{"formula": "InGa3As4", "sg": "P-43m", "xc": "MACE-MPA-0 (machine-learned potential)", "empirical-model Hv [GPa]": 3.826, "isotropic aggregate VP [km s⁻¹]": 4.198, "transverse sound velocity vt of the polycrystalline aggregate [km s⁻¹]": 2.224, "Debye temperature (elastic) [K]": 252.2}
{"formula": "rocksalt NaCl", "xc": "DFT (r2SCAN)", "melting point [K]": 1054, "measured": "melting point = 1074 K (CRC Handbook value)"}
{"formula": "CsCl-type RuSi", "sg": "#221", "case": "under 4.5 GPa pressure", "xc": "DFT-LDA", "N(E) within ~0.2 eV of EF [states/eV per atom]": 0.124}
{"formula": "monoclinic NbPtSe₄", "sg": "#10", "xc": "GFN1-xTB (tight binding)", "bulk modulus [GPa]": 67}
{"formula": "hexagonal KCo₂Hg₉", "sg": "#191", "xc": "DFT (PBE)", "cell volume per atom [Å^3/atom]": 25.2}
{"formula": "monoclinic ZrPtS₄", "sg": "#10", "case": "strained +2.25% in shear between [010] and [001]", "xc": "HSE06@PBE", "calculated minimum direct energy gap [eV]": 1.630}
{"formula": "tetragonal TaAs", "sg": "#109", "xc": "DFT (PBE)", "cell volume per atom [Å^3/atom]": 17.6}
{"formula": "trigonal ZrNbN₂", "sg": "#156", "xc": "PET-OMAD-S (machine-learned potential)", "bulk modulus [GPa]": 260}
{"formula": "orthorhombic LaScO₃", "sg": "#62", "xc": "r²SCAN+rVV10", "remark": "doubtful: it includes the strain energy of another functional's geometry", "formation energy per atom [eV/atom]": -3.95}
{"formula": "TaMnB2", "sg": "Amm2", "case": "+1.5% biaxial strain in the (010) plane, other dimensions held", "xc": "PW91", "calculated electronic band gap [eV]": 0.00}
{"formula": "hexagonal Co₂MoVP₄", "sg": "#187", "case": "under uniaxial strain of -1.5% in the [0001] direction", "xc": "rSCAN", "N(E) within ~0.2 eV of EF [states/eV per atom]": 0.428}
{"formula": "rhombohedral YAlO₃", "sg": "#167", "xc": "MACE-MPA-0 (machine-learned potential)", "remark": "without LO-TO splitting", "top zone-centre optical mode [1/cm]": 748}
{"formula": "B20 MnSi", "sg": "#198", "case": "(001) plane strained biaxially by -0.5%", "xc": "DFT (PBEsol)", "net spin moment [μ_B/atom]": 0.46, "measured": "unstrained MnSi (B20, P213): saturation moment per atom = 0.2 μB (spontaneous moment per Mn; helimagnetic in zero field)"}
{"formula": "rhombohedral AsMn₂SbO₆", "sg": "#160", "xc": "DFT (PBE)", "N(E) within ~0.2 eV of EF [states/eV per atom]": 0.148, "spin polarisation in the vicinity of the Fermi level [%]": 100, "largest local spin magnetic moment μ_spin [μ_B]": 3.730}
{"formula": "Ga3AlN4", "sg": "Amm2", "case": "-1% uniaxial strain along [010]", "xc": "DFT (PBEsol)", "largest Al–ligand distance in the first coordination shell [Å]": 1.907, "strain averaged over the two transverse directions [%]": 0.249}
{"formula": "hexagonal BN", "sg": "#187", "xc": "DFT-LDA", "remark": "doubtful: it includes the strain energy of another functional's geometry", "relative energy vs. the R3m polymorph [meV/atom]": 0.02}
{"formula": "monoclinic LuGaO₃", "sg": "#12", "xc": "DFT (PBE)", "hole effective mass (harmonic mean over directions) [m0]": 2.422}
{"formula": "orthorhombic ScNbO₄", "sg": "#65", "case": "under uniaxial strain of -0.75% in the [100] direction", "xc": "DFT (PBE)", "largest Nb–ligand distance in the first coordination shell [Å]": 2.032, "strain averaged over the two transverse directions [%]": 0.109}
{"formula": "GaTe", "case": "2D sheet, biaxial in-plane strain ε = +0.5%", "xc": "DFT-LDA", "electron affinity [eV]": 3.62}
{"formula": "BaCaZr2O6", "sg": "Fm-3m", "xc": "DFT (PBE)", "hole effective mass (harmonic mean over directions) [m0]": 1.282}
{"formula": "GeSb₂Se₂Te₂", "case": "2D sheet", "xc": "HSEsol", "calculated electronic band gap [eV]": 0.68}
{"formula": "NaScO2", "sg": "I41/amd", "xc": "DFT (PBEsol)", "cell volume per atom [Å^3/atom]": 11.2, "measured": "NaScO2 (R-3m): volume = 11.77 Å³/atom (diffraction)"}
{"formula": "cubic Co₂SiO₄", "sg": "#227", "case": "(001) plane strained biaxially by +0.5%", "xc": "DFT (PBE)", "theoretical density [g/cm³]": 5.112, "average nearest-neighbor distance [Å]": 1.787, "shortest center-to-vertex distance in the Si coordination polyhedron [Å]": 1.665, "largest Si–ligand distance in the first coordination shell [Å]": 1.665, "(001) out-of-plane strain [%]": -0.470, "measured": "unstrained Co2SiO4 (γ (spinel), Fd-3m): density = 5.173 g/cm³ (296 K, X-ray diffraction)"}
{"formula": "trigonal GaAl₂PAs₂", "sg": "#156", "case": "uniaxial ε_[0001] = +1.5%, ε⊥ = 0", "xc": "DFT (PBE)", "remark": "doubtful", "static dielectric constant ε0": 12.7}